Calculated properties

Ag2BeGeO4 [#82]; HSE06 hybrid DFT; cell volume per atom 12 A^3/atom
Ga3O3(PO4) [#160]; r2SCAN meta-GGA; cell volume per atom 11 A^3/atom [measured: volume = 11.06 Å³/atom (293 K, diffraction)]
LaRh [#194]; r2SCAN meta-GGA; cell volume per atom 25 A^3/atom
Cs2Cu2HgSeS2 [#51]; r2SCAN+rVV10; cell volume per atom 35 A^3/atom
trilithium arsenide [#194]; r2SCAN meta-GGA; cell volume per atom 16 A^3/atom [measured: volume = 16.27 Å³/atom (diffraction)]
Ta7Nb2Au4C6 [#10]; r2SCAN meta-GGA; cell volume per atom 14 A^3/atom
Cs7InAs8S16 [#1]; r2SCAN+rVV10; cell volume per atom 30 A^3/atom
RbPaBr6 [R-3m]; vdW-DF-cx; cell volume per atom 37 A^3/atom
CuP15 [#14]; r2SCAN meta-GGA; cell volume per atom 23 A^3/atom
gallium monosulfide [#190]; rev-vdW-DF2; cell volume per atom 23 A^3/atom [measured: GaS (P63/mmc): volume = 21.57 Å³/atom (diffraction)]
Ca7CuZn8O16 [P1]; r2SCANh; cell volume per atom 12 A^3/atom
KAlAs2S5 [P1]; r2SCAN meta-GGA; cell volume per atom 26 A^3/atom